DFT results

FeSi-type PtAl | LAK | lattice constant a: 4.905 Å [experiment: a = 4.863 Å (FeSi type, powder XRD with LaB6 standard)]